Calculations on NaYP2S6 (P2_1) (non-spin-polarized) with r2SCAN+rVV10 yield a volume of 21.4 Å³/atom.
Calculations on Bi4Se5S (Cm) (non-spin-polarized) with r2SCAN+rVV10 yield a volume of 29.7 Å³/atom.
With r²SCAN, we obtain for TiVC2 (I4_1/amd) a volume of 9.5 Å³/atom.
With r²SCAN, we obtain for monoclinic Pr2SiO4Te a volume of 17.8 Å³/atom. In the lab, it shows a volume of 17.40 Å³/atom (diffraction).
With r2SCAN+rVV10, we obtain for SrLaTe2 (P4/mmm) a volume of 34.9 Å³/atom.
With r2SCAN+rVV10, we obtain for Mg2Sn7Te10 (P4/mmm) a volume of 31.1 Å³/atom.
Calculations on SrRh6As4 (P-6m2) with r²SCAN yield a volume of 15.8 Å³/atom. Experiment gives SrRh6As4 (P-6m2) a volume of 15.66 Å³/atom (diffraction).
With r²SCAN, we obtain for Ni17CuSn4Te2Se2 (P4mm) a volume of 14.0 Å³/atom.
With HSE, we obtain for NaTaW3O12 (C2/c) a volume of 16.2 Å³/atom.
With r²SCAN, we obtain for CdTi4(AsO4)6 (P-1) a volume of 13.7 Å³/atom.
With r²SCAN, we obtain for Ni20GaGe2B6N (I4mm) (non-spin-polarized) a volume of 9.7 Å³/atom.
With r²SCAN, we obtain for LuF3 (Pnma) a volume of 11.6 Å³/atom.